Ta₄Nb₄Ru (I4/mmm, No. 139); r²SCAN; formation energy -0.17 eV/atom
hexagonal GaTe (P6₃/mmc, No. 194); r2SCAN+rVV10; computed band gap 0.51 eV [experiment: GaTe (P63/mmc): smallest direct gap 1.45 eV (film, optical transmission)]
BaCu₂GeS₄ (P3₁21, No. 152); HSEsol; computed least direct gap 2.52 eV; computed band gap with spin-orbit coupling 2.48 eV; density 4.58 g/cm³; energy above competing phases -29 meV/atom [experiment: band gap 2.47 eV (powder); BaCu2GeS4 (trigonal): density 4.43 g/cm³ (calculated from X-ray cell)]
CuSi₂₃O₄₈ (P1, No. 1); r2SCAN0; volume 23.4 Å³/atom
Bi₂AsS₂ (C2/m, No. 12); r2SCAN+D4; volume 25.9 Å³/atom
Bi₇CoGa₁₆S₃₂ (I4, No. 79); r²SCAN; magnetic moment 0.04 μB/atom
Cu8Zn7Mo12O48 (P1), neutral O vacancy, O-rich; r²SCAN; formation energy 3.36 eV
PrCoAl₄ (Pmma, No. 51); r²SCAN; spin polarisation of the current, negative for the minority spin 0.00 %; lowest plasma frequency of any direction 1.75 eV; highest plasma frequency of any direction 2.06 eV; resistivity times mean free path 50.2 10⁻¹⁶ Ω m²; resistivity times mean free path, along the best axis 46.8 10⁻¹⁶ Ω m²; resistivity times mean free path, along the worst axis 58.6 10⁻¹⁶ Ω m²
Zn₁₆Si₁₆Sb₃₁N (C2, No. 5), (001) facet; r²SCAN (remark: may be polar); surface energy 0.68 J/m2
Mg₄Cu (C2/m, No. 12); r²SCAN; bulk modulus 44 GPa
Sm₂O₂Te (I4/mmm, No. 139); r²SCAN; formation energy -3.23 eV/atom
NaPb₂Se₃ (Immm, No. 71), (103) facet; r2SCAN+rVV10; work function 5.10 eV